At the PBEsol level, half-Heusler TiPtSn (F4̄3m, #216) shows a computed VBM–CBM gap of 0.81 eV.
According to rVV10, defect chalcopyrite cadmium indium telluride (I4̄, #82) has a formation energy per atom of -0.33 eV/atom.
In the lab, K2CuIn3Se6 (C2/c) shows a volume of 28.88 Å³/atom (293 K, diffraction). At the PBE0 level, K2CuIn3Se6 (C2/c) shows a volume per atom of 29.9 Å³ per atom.
In experiments on CuAlS2 (I-42d), the band gap is 3.5 eV (optical absorption and thermoreflectance). At the r²SCANh level, chalcopyrite copper aluminum sulfide (structure from r2SCAN relaxation) shows a computed VBM–CBM gap of 3.00 eV.
In the lab, HoMnO3 (P63cm) shows a = 6.135, c = 11.418 Å (hexagonal, 298 K, synchrotron powder XRD). According to vdW-DF3-opt2, h-holmium manganite has a unit-cell parameter a of 6.060 Å and a cell parameter along the c axis of 11.451 Å.
In the lab, SnSe (Pnma) shows a formation enthalpy of -88.6 kJ/mol, or -0.459 eV/atom. At the PET-OMATPES (a learned potential that was trained on r²SCAN), at its own relaxed structure and not DFT's level, alpha-tin monoselenide shows a formation energy per atom of -0.45 eV/atom.
In experiments on Ba1 I4 O12 Pd1 (P1), the volume is 16.60 Å³/atom (293 K, diffraction). According to HSEsol, triclinic Ba1 I4 O12 Pd1 (P1, #1) has a volume per atom of 16.1 Å³ per atom.
At the PBE+U level, orthorhombic aluminum tungstate (Pbcn, #60) shows an elastic constant C33 of 135 GPa, an elastic constant C44 of 48.2 GPa and an elastic constant C66 of 34.9 GPa.
Experimentally, AgAlS2 (I-42d) has a volume of 20.80 Å³/atom (diffraction). According to HSE06, chalcopyrite silver aluminium sulfide has a volume per atom of 21.4 Å³ per atom.
As measured, MgCO3 (R-3c) has a shear modulus of 69.9 GPa (Brillouin scattering), a Young's modulus of 169.7 GPa (magnesite), a Poisson's ratio of 0.247 (magnesite), a C11 of 262 GPa (Brillouin scattering), a C12 of 82.9 GPa (Brillouin spectroscopy) and a C13 of 58.8 GPa (magnesite, 298 K). At the optB86b-vdW level, magnesite (magnesium carbonate) (R3̄c, #167) shows an effective isotropic shear modulus μ of 68.0 GPa, a polycrystalline Young's modulus E of 169 GPa, a Poisson coefficient ν in the isotropic approximation of 0.246, an elastic constant C11 of 255 GPa, an elastic constant C12 of 72.5 GPa and an elastic constant C13 of 57.4 GPa.
According to HSEsol, orthorhombic cobalt monophosphide has a net spin moment of 0.16 μB/atom.
Experiment gives CsPb2Br5 (I4/mcm) an optical gap of 3.4 eV (tetragonal layered, single crystal, UV-vis absorption). At the B3LYP level, tetragonal CsPb₂Br₅ shows a computed VBM–CBM gap of 4.26 eV.
In experiments on PbTiO3 (P4mm), a = 3.903, c = 4.152 Å (tetragonal perovskite). According to vdW-DF3-opt2, tetragonal PTO (P4mm, #99) has a unit-cell parameter a of 3.892 Å and a cell parameter along the c axis of 4.216 Å.
In experiments on TiB2 (P6/mmm), the formation enthalpy is -323.8 kJ/mol (298 K). According to BEEF-vdW, hexagonal titanium diboride has a formation energy per atom of -1.06 eV/atom.
Experiment gives Ho (P63/mmc) a shear modulus of 26.3 GPa (hcp, 300 K), a Young's modulus of 67.08 GPa (A3 (hexagonal)), a Poisson's ratio of 0.231 (hcp, 300 K), a C11 of 76.12 GPa (α, hcp, single crystal, 300 K, adiabatic), a C12 of 25.6 GPa (single crystal) and a C13 of 20.6 GPa (hcp, single crystal, 300 K). At the r²SCAN+rVV10 level, hcp Ho (P63/mmc) shows an effective isotropic shear modulus μ of 31.3 GPa, a polycrystalline Young's modulus E of 75.9 GPa, a Poisson coefficient ν in the isotropic approximation of 0.213, an elastic constant C11 of 89.1 GPa, an elastic constant C12 of 30.3 GPa and an elastic constant C13 of 17.0 GPa.
According to BLYP, Reuss's bound, as under hydrostatic pressure, orthorhombic barium zinc fluoride (Cmc2₁, #36) has a bulk modulus of 51 GPa.
At the HISS level, Na2CdGe2Se6 (Cc) (on the r2SCAN+rVV10 structure) shows a computed min. direct gap of 2.83 eV.
In experiments on ThOS (P4/nmm), the volume is 17.66 Å³/atom (diffraction). At the HSE06 level, tetragonal thorium oxysulfide (P4/nmm, #129) shows a volume per atom of 17.6 Å³ per atom.
At the PBE+D3 level, ilmenite nickel(II) titanate (R3̄, #148) (remark: D3 may have made this false; of the electrons alone, at long wavelengths) shows an index of refraction of 2.96 and an optical birefringence of 0.0299.
In experiments on ZnTe (F-43m), the C44 is 31.2 GPa (300 K). According to LAK, cubic zinc telluride (F4̄3m, #216) has an elastic constant C33 of 66.9 GPa, an elastic constant C44 of 33.7 GPa and an elastic constant C66 of 33.7 GPa.
Measurements on LaPdBi (F-43m) find a Young's modulus of 83 GPa (half-Heusler, polycrystal, spark plasma sintered, PEM). According to B3LYP, half-Heusler LaPdBi has an effective isotropic shear modulus μ of 31.1 GPa, a polycrystalline Young's modulus E of 80.7 GPa, a Poisson coefficient ν in the isotropic approximation of 0.300, an elastic constant C11 of 114 GPa, an elastic constant C12 of 43.9 GPa and an elastic constant C13 of 43.9 GPa.
At the HSE06 level, monoclinic praseodymium calcium oxyborate (Cm, #8) shows an ε∞ of 2.90.
At the r²SCAN0 level, c-hafnium(IV) nitride shows a formation energy per atom of -1.84 eV/atom.
Measurements on Ag7 P3 Pb1 S12 (P21/c) find a volume of 21.37 Å³/atom (293 K, diffraction). At the r²SCAN+D4 level, monoclinic Ag7 P3 Pb1 S12 (P2₁/c, #14) shows a volume per atom of 21.4 Å³ per atom.